{"formula": "Li5TaO5", "sg": "C2/m", "xc": "optB88-vdW", "volume [Å³ per atom]": 10}
{"formula": "ZnCdIn4Se8", "sg": "C2", "case": "[001] axis strained uniaxially by -0.5%", "xc": "PET-MAD-S 1.6 (machine-learned potential)", "volume [Å³ per atom]": 28}
{"formula": "AlB2-type niobium diboride", "sg": "P6/mmm", "xc": "LDA", "volume [Å³ per atom]": 9}
{"formula": "DyLaCr10", "sg": "Immm", "xc": "PBE", "volume [Å³ per atom]": 16}
{"formula": "C3Si", "sg": "P-4m2", "xc": "RPBE", "volume [Å³ per atom]": 8}
{"formula": "Cd2HgZnS4", "sg": "P3m1", "case": "-0.8% biaxial strain parallel to (0001)", "xc": "PET-OMAD-S (machine-learned potential)", "volume [Å³ per atom]": 23}
{"formula": "trigonal antimony(III) iodide", "case": "+1% biaxial strain parallel to (0001)", "xc": "PET-OMat-S+D3(BJ) (machine-learned potential)", "volume [Å³ per atom]": 41, "experiment": "unstrained SbI3 (R-3): volume 42.20 Å³/atom (diffraction)"}
{"formula": "Cu4ICl3", "sg": "P-43m", "case": "-2% biaxial strain in the (111) plane", "xc": "MACE-MPA-0 (machine-learned potential)", "volume [Å³ per atom]": 22}
{"formula": "HfN", "sg": "F-43m", "case": "+1.2% biaxial strain in the (001) plane", "xc": "PET-MAD-S 1.6 (machine-learned potential)", "volume [Å³ per atom]": 15, "experiment": "unstrained HfN (Fm-3m): volume 11.53 Å³/atom (diffraction)"}
{"formula": "zinc-blende aluminium nitride", "xc": "r2SCAN", "volume [Å³ per atom]": 10, "experiment": "AlN (P63mc): volume 10.43 Å³/atom (diffraction)"}
{"formula": "RbAgCuBr4", "sg": "P42/mmc", "case": "+1% biaxial strain in the (100) plane", "xc": "RPBE", "volume [Å³ per atom]": 38}
{"formula": "V2CoNiSi2", "sg": "R3m", "xc": "PBEsol", "volume [Å³ per atom]": 13}
{"formula": "Ca2Cr2O5", "sg": "Pbam", "xc": "MACE-MPA-0 (machine-learned potential)", "remark": "not the ground state", "volume [Å³ per atom]": 12}
{"formula": "LaYH6O6", "sg": "P-6", "case": "+2.4% biaxial strain parallel to (0001)", "xc": "r2SCAN", "volume [Å³ per atom]": 10}
{"formula": "Bi3SbSe3Te3", "sg": "R3m", "xc": "PBE+D3(BJ)", "volume [Å³ per atom]": 30}
{"formula": "TlScF4", "sg": "P4/mmm", "case": "[001] axis strained uniaxially by +2%", "xc": "PBEsol", "volume [Å³ per atom]": 18}
{"formula": "RuFe", "sg": "Cmmm", "xc": "PET-OMat-S (machine-learned potential)", "volume [Å³ per atom]": 13}
{"formula": "Si2GeO6", "sg": "C2", "xc": "PBEsol", "volume [Å³ per atom]": 13}
{"formula": "CaCdZnS3", "sg": "P3m1", "case": "+1% biaxial strain parallel to (0001)", "xc": "PET-OMat-S (machine-learned potential)", "volume [Å³ per atom]": 26}
{"formula": "CdZnSe2", "sg": "R3m", "xc": "MACE-MPA-0+D3(BJ) (machine-learned potential)", "volume [Å³ per atom]": 26}
{"formula": "Rb3FeTi7O17", "sg": "Cm", "xc": "PBE+U", "volume [Å³ per atom]": 14}
{"formula": "titanium(III) nitride", "case": "[001] axis strained uniaxially by -3%", "xc": "PET-OMat-S (machine-learned potential)", "volume [Å³ per atom]": 9, "experiment": "unstrained TiN (Fm-3m): volume 9.51 Å³/atom (diffraction)"}
{"formula": "GaAl2BN4", "sg": "I-42m", "xc": "PBE", "volume [Å³ per atom]": 10}
{"formula": "Li7Ag2N3", "sg": "R-3m", "xc": "PET-OMat-S (machine-learned potential)", "volume [Å³ per atom]": 12}